## hexagonal Ni3InSn2 (P6/mmm)
r2SCAN results
theoretical band gap: 0.0 eV

## rhombohedral KLaSe2 (R-3m)
HISS results
theoretical band gap: 3.3 eV

## tetragonal NbMoRhAl (P4mm)
HSE06 results
theoretical band gap: 0.0 eV

## cubic Ca3NF3 (Pm-3m)
HSE06 results
theoretical band gap: 3.3 eV

## cubic K2NaIrF6 (Fm-3m)
HSE06 results
theoretical band gap: 4.6 eV

## WPt4 (I4/m)
HSE03 results
theoretical band gap: 0.0 eV

## zircon-type scandium vanadate
r2SCAN results
theoretical band gap: 3.0 eV
observed: optical gap = 3.49 eV (77 K, lowest band of the luminescence excitation spectrum)

## orthorhombic barium metaniobate (BaNb2O6) (Pbam)
AM05 results
theoretical band gap: 2.6 eV
observed: BaNb2O6 (C2221): band gap = 3.77 eV (powder, diffuse reflectance)